First-principles data

We ran optB86b-vdW on CB$_{4}$Cl$_{6}$O (R3m) and found that its hole conductivity effective mass (directional harmonic mean) is 4.704 m₀.
We ran rev-vdW-DF2 on Ca2Al2Se3Te2 (P-3m1) and found that its hole conductivity effective mass (directional harmonic mean) is 0.569 m₀.
When P2-sodium cobalt oxide (P6$_{3}$/mmc) (+3% shear strain between [1-100] and [0001]) is calculated with LMBJ (remark: doubtful), the hole conductivity effective mass (directional harmonic mean) is 3.735 m₀.
We ran r2SCAN+rVV10 on MgZnPbTiO$_{6}$ (R3) (on the lattice of MgZnPbMnO6) and found that its hole conductivity effective mass (directional harmonic mean) is 1.947 m₀.
When 4H-gallium selenide (+3.6% shear strain between [11-20] and [0001]) is calculated with rev-vdW-DF2, the hole conductivity effective mass (directional harmonic mean) is 0.191 m₀, the strain energy is 0.870 meV/atom and the shear stress τ is 0.310 GPa. In the lab, GaSe (P63mc) shows a hole mass of 2.16 m_e (film, 1 layer, in the basal plane, room-temperature ARPES).
We ran SCAN on In$_{2}$Si$_{4}$O$_{11}$ (P$\bar{1}$) (remark: doubtful) and found that its hole conductivity effective mass (directional harmonic mean) is 6.580 m₀.
When Sb$_{4}$N$_{6}$S (Pnnm) is calculated with LAK, the hole conductivity effective mass (directional harmonic mean) is 2.244 m₀.
We ran DFT (PBEsol) on gamma-silicon nitride (Fd$\bar{3}$m) (+1.6% uniaxial strain along [110]) and found that its hole conductivity effective mass (directional harmonic mean) is 0.752 m₀, its strain energy is 3.912 meV/atom and its axial stress under uniaxial loading (tensile positive) is 9.542 GPa.
We ran DFT (PBEsol) on YSc$_{2}$Al$_{2}$N$_{5}$ (R3m) (remark: doubtful: the gap is so narrow that the bands may be inverted) and found that its hole conductivity effective mass (directional harmonic mean) is 0.432 m₀.
When Mg2SnSiAs4 (I-4) (-2% biaxial strain in the (100) plane) is calculated with GLLB-SC, the hole conductivity effective mass (directional harmonic mean) is 0.296 m₀.
We ran r2SCAN+D3(BJ) on Sc$_{2}$Si$_{4}$O$_{11}$ (P$\bar{1}$) (at 6 GPa) and found that its hole conductivity effective mass (directional harmonic mean) is 2.416 m₀.
When aluminium monoxide (AlO) (Imm2) is calculated with DFT (PBEsol), the hole conductivity effective mass (directional harmonic mean) is 1.387 m₀, the Hill shear modulus is 41.38 GPa, the Hill Young's modulus E$_{H}$ is 109.8 GPa, the polycrystalline Poisson's ratio ν (Hill average) is 0.327 and the aggregate compressional wave velocity V$_{P}$ is 8.132 km s⁻¹.